How well do first-principles methods describe NaNS2O4F2 (P21/c)?

Volume. Calculations give 14.41 Å³/atom with DFT-r2SCAN. Measurements give 14.50 Å³/atom (298 K, diffraction).